Task: estimate the PBE+D3(BJ) result for InAlS$_{3}$ (space group Cm, no. 8).
Answer: average volume per atom 20.7 A^3/atom

Task: estimate the DFT (PBEsol) result for Cd$_{2}$SO (space group P4/mmm, no. 123).
Answer: average volume per atom 16.4 A^3/atom

Measurements on SnSe (Fm-3m) find a volume of 27.27 Å³/atom (diffraction).
Task: estimate the DFT-LDA result for NaCl-type tin monoselenide.
Answer: average volume per atom 25.5 A^3/atom

Q: What does DFT (PBEsol) give for AlSnN$_{2}$Br (space group I-4m2, no. 119)?
A: The average volume per atom is 15.5 A^3/atom.

As measured, Cd (P63/mmc) has a volume of 21.59 Å³/atom (diffraction).
Task: estimate the DFT (PBEsol) result for cadmium metal (space group Fm-3m, no. 225).
Answer: average volume per atom 20.7 A^3/atom

As measured, Ni3S2 (R32) has a volume of 13.50 Å³/atom (diffraction).
Q: What does DFT (PBEsol) give for heazlewoodite (trinickel disulfide)?
A: The average volume per atom is 12.8 A^3/atom.

Task: estimate the r2SCAN meta-GGA result for HfSi$_{4}$C$_{5}$ (space group I-4, no. 82).
Answer: average volume per atom 11.3 A^3/atom

Task: estimate the SevenNet-0 (machine-learned potential) result for gold monochloride (space group I4$_{1}$/amd, no. 141).
Answer: average volume per atom 28.4 A^3/atom

Task: estimate the MACE-MPA-0 (machine-learned potential) result for HfTiWVO$_{8}$ (space group Pm, no. 6).
Answer: average volume per atom 19.2 A^3/atom

Task: estimate the GFN1-xTB (tight binding) result for Cu$_{2}$IBr (space group P-4m2, no. 115).
Answer: average volume per atom 27.1 A^3/atom

Task: estimate the PET-OMat-S (machine-learned potential) result for NaLiHfWO$_{6}$ (space group R3, no. 146).
Answer: average volume per atom 11.9 A^3/atom

Task: estimate the PET-OMat-S (machine-learned potential) result for Ta3NbP4 (space group C2).
Answer: average volume per atom 16.0 A^3/atom